Computed values

According to r²SCAN+D3(BJ), triclinic CuC₂NH₂Br (space group P-1) ((010) biaxial strain, ε = +2.4%) has a volume per atom of 13 A^3/atom. As measured, unstrained CuC2NH2Br (P-1) has a volume of 13.89 Å³/atom (120 K, diffraction).
At the PET-MAD-S 1.6 (machine-learned potential) level, tetragonal In₂CuSrGe (space group I4mm) (in the SrAuIn₂Ge lattice) shows a min. optical phonon freq. at Γ (imag. as negative) of 75.01 cm⁻¹.
At the LDA level, cubic HgNaRb₂F₆ (space group Fm-3m) (remark: doubtful: the average over energy may be far from the value at the Fermi level itself, and can even change the other way) shows a D(E) averaged from about 0.2 eV below to about 0.2 eV above EF of 0.812 states/eV per atom.
According to r2SCAN, rhombohedral ordered AlP₀.₆Sb₀.₄ (space group R3m) has a min. optical phonon freq. at Γ (imag. as negative) of 44.96 cm⁻¹.
At the SCAN level, trigonal Au₂Pt₂Mo (space group P-3m1) (+2% [1-100] uniaxial strain, lateral dimensions fixed) shows a D(E) averaged from about 0.2 eV below to about 0.2 eV above EF of 0.813 states/eV per atom.
According to r2SCAN, tetragonal Rh₂MnTa (space group P4/mmm) (remark: doubtful: it relaxed to a cell whose proportions differ from the given one's by over 8%) has a magnetic moment of 1.0 Bohr magnetons per atom.
At the OFR2 level, Hf3Rh2Cu (space group P4/mmm) shows a computed band gap of 0.0 eV.
According to PET-OMat-S (machine-learned potential), CaZn2SiAs (space group I4mm) has a formation enthalpy of -0.3 eV atom⁻¹.